LuBiAl2O6 (space group P4/mmm) by SevenNet-0 (machine-learned potential) → formation energy -2.62 eV/atom
MoAg intermetallic (space group Cmmm), ε_biax = +2% in the (100) plane by RPBE → computed band gap 0.00 eV
Pt5NiGe3Si (space group Amm2) by DFT-PBEsol → lattice constant a 7.365 Å, lattice constant b 3.463 Å, lattice constant c 11.95 Å, density 13.96 g/cm³, mean distance to the nearest neighbour 2.466 Å, shortest distance from Ge to its first shell of neighbours 2.468 Å
Al₂Ti intermetallic (space group Fm3̄m) by PET-OMat-S (machine-learned potential) → shear modulus (Hill average) 15.16 GPa, Young's modulus (Hill average) 42.58 GPa, elastic constant C11 86.86 GPa, elastic constant C12 68.37 GPa, elastic constant C44 21.11 GPa, Poisson's ratio (Hill average) 0.405
Al₃As₂Sb (space group I4̄m2), ε_[001] = +0.75%, uniaxial by DFT-r2SCAN → lattice constant a 4.126 Å, lattice constant c 17.64 Å, density 3.899 g/cm³, mean distance to the nearest neighbour 2.511 Å, shortest distance from Sb to its first shell of neighbours 2.626 Å, longest distance from Sb to its first shell of neighbours 2.626 Å
TaTi₂C₂Si (space group P6₃mc) by LAK → density of states within about 0.4 eV of the Fermi level 0.275 states/eV per atom
cubic Laves phase Al₂La (space group Fd3̄m), pressurized to 6 GPa by DFT-r2SCAN → computed band gap 0.00 eV; vs experiment: Al2La (Fd-3m) at ambient pressure: band gap 0 eV (a metal, no gap)
ruthenium mercury silicide (Ru₂HgSi) (space group P4/mmm), ε_[110] = +2.4%, uniaxial by DFT-PBEsol → lattice constant a 2.948 Å, lattice constant c 6.728 Å, density 12.24 g/cm³, mean distance to the nearest neighbour 2.561 Å, shortest distance from Si to its first shell of neighbours 2.457 Å, longest distance from Si to its first shell of neighbours 2.512 Å